1. tetragonal ZnFe5Mn2 (No. 139): MACE-MPA-0 (machine-learned potential) wavenumber of the lowest-lying optical phonon at the Brillouin zone centre (negative if imaginary) 121.5 cm⁻¹
2. trigonal Nb2Li2Se3S (No. 156): PBEsol+DMFT largest long-lived d-shell local moment in the paramagnetic state 0.063 Bohr magnetons, largest instantaneous d-shell magnetic moment 1.682 Bohr magnetons
3. BaGe7P12 (R-3), +2% biaxial strain in the (0001) plane, other dimensions held: DFT (PBEsol) strain energy 6.109 meV/atom, average in-plane normal stress (+ tensile, − compressive) 2.292 GPa
4. cubic AlLiAgSc (No. 216): hybrid DFT (HSE06) mean atomic volume 16.9 Å³ per atom
5. BaYCo2O5 (P4/mmm), spins alternating (001) planes: DFT (r2SCAN) net spin moment 0.00 μB/atom
6. rhombohedral potassium hexafluorophosphate (No. 148): DFT (PBEsol) hole effective mass (harmonic mean over directions) 4.680 m0
7. trigonal Ni2PbBr6 (No. 162): r²SCAN+rVV10 (remark: doubtful) effective mass of electrons 1.91 m0
8. orthorhombic TlZr5 (No. 65): r²SCAN-L mean density of states in a window of roughly ±0.2 eV centred on EF 1.180 states/eV per atom
9. Pb2AlNbO6 (Fm-3m): vdW-DF2 wavenumber of the lowest-lying optical phonon at the Brillouin zone centre (negative if imaginary) 37.96 cm⁻¹
10. trigonal Li2Mg2Sr3As4 (No. 164): DFT (PBEsol) formation energy per atom -1.00 eV atom⁻¹
11. triclinic C14H6Mn2O6 (No. 2), under an applied pressure of 1.5 GPa: LDA+U (remark: doubtful) hole effective mass (harmonic mean over directions) 7.138 m0
12. trigonal barium titanium selenide (No. 156), [0001]–[11-20] shear strain: +3%: PBE0 theoretical direct band gap 1.971 eV [observed: unstrained BaTiSe3 (P31c): band gap = 0.2 eV (lowest absorption edge in polarised infrared transmission)]
13. monoclinic ZrNbSe2Te2 (No. 12): r²SCAN+D3(BJ) formation energy per atom -0.99 eV atom⁻¹
14. B1 beryllia: DFT (r2SCAN) Hill-averaged shear modulus GH 155.8 GPa, E_Hill 390.0 GPa, c11 325.5 GPa, c12 229.9 GPa, c44 324.3 GPa [observed: BeO (P63mc): Young's modulus = 300 GPa (ceramic); BeO (bromellite, P63mc): shear modulus = 161.8 GPa (ultrasonic)]
15. rhombohedral Ti2NiFeO6 (No. 146): vdW-DF-C09 mean density of states in a window of roughly ±0.2 eV centred on EF 0.673 states/eV per atom, spin polarization P close to the Fermi level -100 %, maximum atom-resolved spin moment 3.638 Bohr magnetons
16. triclinic SnCrRbSe4 (No. 1), P1 configuration, 56% heteroatomic pairs: PBE0 net spin moment 0.43 μB/atom
17. hexagonal Ga6Al2Y (No. 191): DFT (r2SCAN) mean atomic volume 18.3 Å³ per atom
18. orthorhombic Pt6Ti2HfMg3 (No. 65): DFT (r2SCAN) mean atomic volume 15.9 Å³ per atom
19. trigonal Pt2Co9Fe (No. 156), (11-20)-plane biaxial strain: +2%: MACE-MPA-0 (machine-learned potential) mean atomic volume 12.4 Å³ per atom
20. tetragonal Ni2Pt3Pd2 (No. 107): PBEsol+DMFT largest long-lived d-shell local moment in the paramagnetic state 0.527 Bohr magnetons, largest instantaneous d-shell magnetic moment 1.064 Bohr magnetons, quasiparticle mass enhancement 1.592
21. orthorhombic PtCoRhTa (No. 47): DFT (PBEsol) compression modulus 281 GPa
22. tetragonal Lu5CSe4 (No. 87): r²SCAN+SOC mean density of states in a window of roughly ±0.2 eV centred on EF 0.411 states/eV per atom
23. cubic SiN2 (No. 205): mBJ (remark: doubtful) hole effective mass (harmonic mean over directions) 0.730 m0
24. trigonal TiW2S2Se4 (No. 156): DFT (LDA) mean density of states in a window of roughly ±0.2 eV centred on EF 0.263 states/eV per atom
25. Rb3CoH6 (Fm-3m): PBEsol+DMFT theoretical Eg 2.05 eV
26. Au2HgGeS3Se (Cm): LDA+U (remark: doubtful: the gap is so narrow that the bands may be crossed or inverted) theoretical direct band gap 0.168 eV
27. monoclinic Ag16RuCo (No. 12): DFT (PBEsol) (remark: doubtful) formation energy per atom 0.20 eV atom⁻¹
28. cubic FeRuZrGe (No. 216): MACE-MPA-0 (machine-learned potential) (remark: without LO-TO splitting) highest phonon wavenumber at q = 0 (without LO–TO splitting) 210 cm⁻¹
29. tetragonal In4AuPd5 (No. 123): DFT (r2SCAN) formation energy per atom -0.50 eV atom⁻¹
30. rhombohedral Zn3Mg2S2Te3 (No. 160): PET-MAD-S 1.6 (machine-learned potential) wavenumber of the lowest-lying optical phonon at the Brillouin zone centre (negative if imaginary) 22.66 cm⁻¹
31. CuTlTe2 (I-42d): SevenNet-0 (machine-learned potential) (remark: without LO-TO splitting) highest phonon wavenumber at q = 0 (without LO–TO splitting) 176 cm⁻¹
32. tetragonal PdCo (No. 129): hybrid DFT (HSE06) mean density of states in a window of roughly ±0.2 eV centred on EF 0.393 states/eV per atom, spin polarization P close to the Fermi level -47.40 %, maximum atom-resolved spin moment 2.131 Bohr magnetons [observed: PdCo (phase not stated): ordered moment = 1.97 μB (for Co, neutron diffraction)]